AlLiO₆Ti₂ (Pmm2) / GGA-PBE (remark: doubtful: the cells may differ in a second way, such as a distortion that only some of them made, so their differences needn't come from the stated change) / theoretical minimum direct energy gap: 3.232 eV
BaO₃Ti (I4/m), +2% biaxial strain parallel to (001) / GGA-PBE / theoretical minimum direct energy gap: 2.788 eV; vs experimental value: unstrained BaO3Ti (tetragonal, P4mm): smallest direct gap = 3.13 eV (single crystal, 298 K, from k^2 extrapolation, optical absorption edge)
SrPbGeO4 (P212121), +1.5% biaxial strain in the (010) plane / GGA-PBE / theoretical minimum direct energy gap: 3.545 eV
In3Ga4P7 (R3m), -3% biaxial strain in the (0001) plane / GGA-PBE / theoretical minimum direct energy gap: 0.815 eV
Cs6OCl4 (R-3c) / PBE0@PBE / theoretical minimum direct energy gap: 4.462 eV
matlockite-type BaClF (P4/nmm) / GGA-PBEsol / theoretical minimum direct energy gap: 5.235 eV
CdZn2S3 (R3), +2% biaxial strain in the (0001) plane / HSE06@PBE / theoretical minimum direct energy gap: 2.570 eV
GaO₆Sc₃ (R3), pressurized to 10 GPa / r2SCAN+D3(BJ)-ATM / theoretical minimum direct energy gap: 4.964 eV
O₂Ti (P3₂21), +1.6% biaxial strain parallel to (0001) / GGA-PBE / theoretical minimum direct energy gap: 3.403 eV; vs experimental value: unstrained O2Ti (anatase, I41/amd): smallest direct gap = 3.5 eV
Mg₃O₄Zn (Pm3̄m), +0.5% [110] uniaxial strain / HSE06@PBE / theoretical minimum direct energy gap: 4.816 eV
KLaO₄Ti (P4/nmm), pressurized to 7.5 GPa / LDA / theoretical minimum direct energy gap: 2.649 eV; vs experimental value: KLaO4Ti (P4/nmm) at ambient pressure: band gap = 4.09 eV (powder)
YSc4In2N7 (Cm) / rSCAN / theoretical minimum direct energy gap: 1.296 eV
KSbO3 (Pnma), -1.2% biaxial strain in the (100) plane / HSE06@PBE (remark: doubtful: a single step from semilocal orbitals may not be sound here) / theoretical minimum direct energy gap: 0.591 eV
AuBiO₆Sn₂ (Pmm2) / GGA-PBEsol / theoretical minimum direct energy gap: 1.012 eV
O₂Si (C2), pressurized to 2.5 GPa / GLLB-SC / theoretical minimum direct energy gap: 10.35 eV; vs experimental value: O2Si (P42/mnm) at ambient pressure: optical gap = 8.75 eV (single crystal, 290 K, optical absorption threshold)
HfO₈Zr₃ (Pmmm) / GGA-PBE / theoretical minimum direct energy gap: 3.567 eV
Mo₃SSe₇W, nanosheet, biaxial strain ε∥ = +2% / GGA-PBE / theoretical minimum direct energy gap: 1.282 eV
GeSi2N4 (P21/m) / PBE0@PBE / theoretical minimum direct energy gap: 5.982 eV
HfS₈TiZr₂ (P4̄m2) / HSE06 / theoretical minimum direct energy gap: 1.208 eV
GeSi (Cm), (010) in-plane biaxial strain of +1.6%, no out-of-plane cell relaxation / r²SCAN / theoretical minimum direct energy gap: 1.333 eV
NiSiTi (F4̄3m), (110) in-plane biaxial strain of -3.6%, no out-of-plane cell relaxation / GW (G0W0 from PBE) / theoretical minimum direct energy gap: 1.921 eV
AsB₃O₆ (C2) / HSE06@PBE / theoretical minimum direct energy gap: 6.526 eV
HfO₈Si₃ (Pmm2) / HSE06 / theoretical minimum direct energy gap: 5.230 eV
CuPt-ordered AsIn₂P (R3m) / r²SCAN / theoretical minimum direct energy gap: 0.564 eV
Ga₃InSe₂Te₂ (P3m1), +2% [0001] uniaxial strain, lateral dimensions fixed / HSE06@PBE / theoretical minimum direct energy gap: 0.458 eV
Al₃B₂N₆Sc (P3m1), pressurized to 16 GPa / GW (G0W0 from PBE) / theoretical minimum direct energy gap: 4.634 eV
AlO₄P (I4̄), +2% biaxial strain parallel to (001) / GW (G0W0 from PBE) / theoretical minimum direct energy gap: 8.957 eV
Bi₂PdPtY₂ (R3m) / GGA-PBE (remark: doubtful: the gap is so narrow that the bands may be crossed or inverted) / theoretical minimum direct energy gap: 0.018 eV
MoS₂Se₂W (P3m1), (0001) in-plane biaxial strain of +2.4%, no out-of-plane cell relaxation / rev-vdW-DF2 / theoretical minimum direct energy gap: 1.190 eV; vs experimental value: MoS2Se2W (alloy, P63/mmc): optical gap = 1.74 eV (nanostructure, UV-Vis absorbance)
Ga2SeS, sheet / HSE06 / theoretical minimum direct energy gap: 3.462 eV
CsRbZrF6 (P-3m1) / HSE06@PBE / theoretical minimum direct energy gap: 9.553 eV
AlInN₂ (P3m1) / GW (G0W0 from PBE) / theoretical minimum direct energy gap: 1.923 eV; vs experimental value: Al0.5In0.5N (alloy, wurtzite, P63mc): optical gap = 2.56 eV (film, sputtered on sapphire, degenerate n-type 10^20-10^21 cm-3, Burstein-Moss shifted)